formula  space group  case  functional  remark  result  expt.
hexagonal AlTi6SiC4  P-6m2  -  TPSS  -  density of states within about 0.4 eV of the Fermi level 0.320 states/eV per atom  -
Hf3NbO8  I-42m  -0.5% uniaxial strain along [001]  GGA-PBEsol  doubtful: the average over energy may be far from the value at the Fermi level itself, and can even change the other way  density of states within about 0.4 eV of the Fermi level 0.339 states/eV per atom  -
orthorhombic NiTiSi  Pnma  -  GGA-PBEsol  -  density of states within about 0.4 eV of the Fermi level 0.533 states/eV per atom  -
tetragonal Ga8CoY2  P4/mmm  [001] axis strained uniaxially by +2%  r²SCAN  -  density of states within about 0.4 eV of the Fermi level 0.327 states/eV per atom; energy relative to the unstrained cell 3.148 meV/atom; uniaxial stress, positive in tension 2.909 GPa  -
TiCrAlC  P3m1  -  r²SCAN  -  density of states within about 0.4 eV of the Fermi level 0.596 states/eV per atom  -
orthorhombic Zn4MgHf  Pmma  +1.5% equibiaxial strain in (001)  GGA-PBE  -  density of states within about 0.4 eV of the Fermi level 0.494 states/eV per atom; energy relative to the unstrained cell 3.443 meV/atom; mean in-plane stress, positive in tension 2.290 GPa  -
MoV3S8  C2/m  -  TPSS  -  density of states within about 0.4 eV of the Fermi level 0.771 states/eV per atom  -
spinel AlV2O4  Fd-3m  +4.5% shear deformation between [110] and [001]  GGA-PBE  -  density of states within about 0.4 eV of the Fermi level 0.660 states/eV per atom; energy relative to the unstrained cell 4.414 meV/atom; shear stress 3.164 GPa  -
orthorhombic ordered Sn0.5625Si0.4375  Cmm2  -1.6% equibiaxial strain in (001)  LDA  -  density of states within about 0.4 eV of the Fermi level 0.096 states/eV per atom  -
Ni5Ge3  C2/c  at 5 GPa  GGA-PBEsol  -  density of states within about 0.4 eV of the Fermi level 0.514 states/eV per atom  -
monoclinic Zr6CN5  P2/m  -  GGA-PBEsol  -  density of states within about 0.4 eV of the Fermi level 0.303 states/eV per atom  -
trigonal PtHfSe4  P-3m1  cell parameters taken from TiPtSe4  PBE+D3(BJ)  -  density of states within about 0.4 eV of the Fermi level 0.178 states/eV per atom  -
trigonal NbTiCrN3  P3m1  -  GGA-PBEsol  -  density of states within about 0.4 eV of the Fermi level 0.445 states/eV per atom; spin polarisation near the Fermi level 1.01 %; largest spin moment on one atom 2.222 μB  -
ReSeO6  P6/mmm  -  LDA  doubtful  density of states within about 0.4 eV of the Fermi level 0.200 states/eV per atom  -
tetragonal Nb2Ta2HfN5  I4mm  I4mm ordering, 40% unlike pairs  GGA-PBEsol  -  density of states within about 0.4 eV of the Fermi level 0.345 states/eV per atom  -
Li4Fe4As3Bi  P4mm  no spin  LAK  -  density of states within about 0.4 eV of the Fermi level 0.575 states/eV per atom  -
monoclinic PbSi5Ge4C2  Cm  +1% equibiaxial strain in (001)  r²SCAN  -  density of states within about 0.4 eV of the Fermi level 0.089 states/eV per atom; energy relative to the unstrained cell 2.343 meV/atom; mean in-plane stress, positive in tension 2.047 GPa  -
tetragonal VHfO4  P-42_1m  -  GGA-PBE  -  density of states within about 0.4 eV of the Fermi level 0.369 states/eV per atom; spin polarisation near the Fermi level 98.22 %; largest spin moment on one atom 1.027 μB  -
orthorhombic Ni9PtFe2  Cmmm  [100] axis strained uniaxially by -0.8%  GGA-PBEsol  -  density of states within about 0.4 eV of the Fermi level 1.099 states/eV per atom; spin polarisation near the Fermi level -49.45 %; largest spin moment on one atom 2.810 μB; energy relative to the unstrained cell 0.657 meV/atom; uniaxial stress, positive in tension -2.204 GPa  -
orthorhombic IrRhO4  Pmn2_1  [100] axis strained uniaxially by +1.5%  RPBE  -  density of states within about 0.4 eV of the Fermi level 0.514 states/eV per atom  -
PtNi7Si8  Cm  -  GGA-PBE  -  density of states within about 0.4 eV of the Fermi level 0.298 states/eV per atom  -
rhombohedral Sn2Co3S2  R-3m  ferromagnetic order  WC  -  density of states within about 0.4 eV of the Fermi level 0.530 states/eV per atom; spin polarisation near the Fermi level 18.21 %; largest spin moment on one atom 0.296 μB  Sn2Co3S2 (rhombohedral shandite-type, kagome Co layers, R-3m): ordered moment 0.32 μB (single crystal, for Co, 2 K, bulk magnetization)
trigonal MoSTe  P3m1  -1% equibiaxial strain in (0001)  PBE+D3(BJ)  -  density of states within about 0.4 eV of the Fermi level 0.125 states/eV per atom; energy relative to the unstrained cell 2.947 meV/atom; mean in-plane stress, positive in tension -2.186 GPa  -
monoclinic PtTi6ZrSi8  Pm  [001] axis strained uniaxially by +1.5%  optB88-vdW  -  density of states within about 0.4 eV of the Fermi level 0.523 states/eV per atom  -
spinel cobalt orthosilicate  -  -  GGA-PBEsol  -  density of states within about 0.4 eV of the Fermi level 0.558 states/eV per atom; spin polarisation near the Fermi level -97.91 %; largest spin moment on one atom 2.560 μB  Co2SiO4 (Pnma): ordered moment 3.9 μB (for Co, 4.2 K, Co1 (4a) site, neutron diffraction)
FePt  R-3m  spins alternating (11-20) planes  GGA-PBEsol  -  density of states within about 0.4 eV of the Fermi level 1.435 states/eV per atom; largest spin moment on one atom 2.666 μB; energy relative to the ferromagnetic start 213.3 meV per Fe atom  FePt (P4/mmm): ordered moment 2.8 μB (for Fe)
trigonal ordered In0.5Ga0.25Al0.25O  P-31m  -  optB88-vdW  doubtful  density of states within about 0.4 eV of the Fermi level 0.046 states/eV per atom  -
orthorhombic MoVTi2Si8  C222  -  GGA-PBEsol  -  density of states within about 0.4 eV of the Fermi level 0.382 states/eV per atom  -
monoclinic Sn4Cu3Ag7Pd2  Pm  [001] axis strained uniaxially by -3.6%  LDA  -  density of states within about 0.4 eV of the Fermi level 0.311 states/eV per atom  -
orthorhombic MnZnTe2  Pmmm  -  revTPSS  -  density of states within about 0.4 eV of the Fermi level 0.251 states/eV per atom; largest spin moment on one atom 4.051 μB  -
rhombohedral AlZr2Ti  R-3m  [11-20] axis strained uniaxially by +0.8%  GGA-PBE  -  density of states within about 0.4 eV of the Fermi level 1.005 states/eV per atom; largest spin moment on one atom 1.217 μB; energy relative to the unstrained cell 0.241 meV/atom; uniaxial stress, positive in tension 0.559 GPa  -
trigonal Al2Ga4N3As3  P3m1  -  BLYP  -  density of states within about 0.4 eV of the Fermi level 0.078 states/eV per atom  -